Simulation summary

Crystal  Space group  System  Theory  Result  experiment
FeVF6  R-3  -  HSE06  calculated minimum direct energy gap 2.72 eV; D_calc 3.41 g/cm³  -
Ga2Te5  I4/m  -  r2SCAN+rVV10  net spin moment 0.00 μB/atom  -
ullmannite-type IrSbSe  -  -  PBE  D_calc 10.61 g/cm³; signed distance to the hull of all other phases (positive above) -96 meV atom⁻¹; energy of cohesion 4.66 eV per atom  density 11.04 g/cm³ (pyrite type, 298 K, ordered, X-ray density)
Rb2SnTeO6  P-31c  -  r2SCAN  D_calc 5.11 g/cm³; energy of cohesion 4.03 eV per atom  -
AlOF  Pnma  -  r2SCAN  D_calc 3.41 g/cm³; signed distance to the hull of all other phases (positive above) 75 meV atom⁻¹; energy of cohesion 5.92 eV per atom  -
MnF2  I4/m  -  r2SCAN+U  G-modulus 10 GPa; elastic modulus 27 GPa  MnF2 (rutile, P42/mnm): shear modulus 30.8 GPa (298 K, Hill average from single-crystal elastic constants, ultrasonic pulse)
Ca3C6ICl5  R3m  -  r2SCAN+rVV10  net spin moment 0.00 μB/atom  -
Tl3Au4Te3  P2_1/m  -  r2SCAN+rVV10  formation energy -0.17 eV per atom  -
Lu2CuPS2  C2/m  -  r2SCAN  D_calc 6.92 g/cm³; signed distance to the hull of all other phases (positive above) 38 meV atom⁻¹; energy of cohesion 5.32 eV per atom  -
Rb2MnCl4  I4/mmm  -  r2SCAN+rVV10  V/N 28.5 Å3/atom  volume 29.40 Å³/atom (diffraction)
cubic perovskite CsEuF3  -  -  r2SCAN  formation energy -3.58 eV per atom  -
NiFeVO4  Imma  -  r2SCAN+U  V/N 10.4 Å3/atom  -
hexagonal Cs2NaFeF6  -  -  r2SCAN  calculated band-gap energy 2.74 eV  -
inverse Heusler Mn2RuSn  F-43m  -  r2SCAN  V/N 15.4 Å3/atom  -
LaRhAl2  Cmcm  -  r2SCAN  net spin moment 0.00 μB/atom  -
EuSiSe3  P-1  -  r2SCAN+rVV10  V/N 27.2 Å3/atom  -
UAsP  P4/nmm  -  r2SCAN+rVV10  D_calc 9.36 g/cm³; signed distance to the hull of all other phases (positive above) -51 meV atom⁻¹; energy of cohesion 5.16 eV per atom; D(EF) 0.42 per eV per atom  -
MgRu2Si  Fm-3m  -  r2SCAN  calculated band-gap energy 0.00 eV  -
YMgInCl6  P312  -  r2SCANh  V/N 30.4 Å3/atom  -
CsPaS3  Pm-3m  element: Cs  PBEsol, harmonic  Cs RMS thermal displacement per Cartesian direction at 298 K from PBEsol 0.137 Å  -
PrFe4Si2  Cmmm  -  PBE  D_calc 6.78 g/cm³; signed distance to the hull of all other phases (positive above) 76 meV atom⁻¹; D(EF) 0.94 per eV per atom  -
HfTiAs  I4/mmm  -  r2SCAN  net spin moment 0.00 μB/atom  -
matlockite-type BaBrF  P4/nmm  -  an optimally tuned hybrid (PBE-based)  optimally tuned short-range exact-exchange fraction 46.7 %; spread of the WF selected for tuning 3.11 Å²  -
VWO4  I4_1md  -  r2SCAN+U  D_calc 7.57 g/cm³; signed distance to the hull of all other phases (positive above) 22 meV atom⁻¹  -
Sr2CrWO6  I4/mmm  -  r2SCAN+U  V/N 12.2 Å3/atom  -
PbHfF6  R-3m  -  HSE06  calculated minimum direct energy gap 7.23 eV; D_calc 7.01 g/cm³; signed distance to the hull of all other phases (positive above) 80 meV atom⁻¹  -
Tl2PbTe2  R-3m  -  HSE06  calculated minimum direct energy gap 1.02 eV  -
BaNiS2  P4/nmm  -  r2SCAN  D_calc 4.82 g/cm³; signed distance to the hull of all other phases (positive above) 10 meV atom⁻¹; energy of cohesion 4.58 eV per atom; D(EF) 0.30 per eV per atom  density 4.94 g/cm³ (tetragonal, single crystal, directly measured density)
InVCl2F2  P4/mmm  -  r2SCAN+U  calculated band-gap energy 0.72 eV  -
EuNi5  P6/mmm  -  PBE  D_calc 8.76 g/cm³; signed distance to the hull of all other phases (positive above) -24 meV atom⁻¹; energy of cohesion 4.46 eV per atom; D(EF) 1.83 per eV per atom  density 8.96 g/cm³ (CaCu5 type, X-ray density from lattice constants)
NaLi2NbO4  Pmn2_1  -  r2SCAN  G-modulus 25.2 GPa; elastic modulus 66 GPa  -
Mn3F7  Cc  -  r2SCAN+U  maximum local magnetic moment 4.13 μB; magnetic polarization J 0.00 T; energy of the lowest non-ferromagnetic order relative to the ferromagnetic state -7 meV per magnetic atom  -